formula; space group; system; theory; remark; result; measured
SnCl2; Fm-3m; -; vdW-DF-cx; -; average volume per atom 26.8 Å³/atom; SnCl2 (Pnma): volume 26.49 Å³/atom (diffraction)
CoPtNi2Si4; #6; -1% [100] uniaxial strain; DFT (PBEsol); doubtful; strain energy per atom 0.721 meV/atom; -
Y2ScInN; #123; -; AM05; -; "second-order elastic constant C33 188.9 GPa; second-order elastic constant C44 79.69 GPa; VRH Poisson's ratio 0.200; aggregate compressional wave velocity V_P 5.843 km/s; S-wave velocity of the polycrystalline material 3.580 km/s; Debye temperature from elastic wave velocities 431.1 K"; -
Li2HgSiSSe3; #8; -; r²SCANh; -; "theoretical minimum direct band gap 2.421 eV; optical transition energy (median) 6.473 eV"; -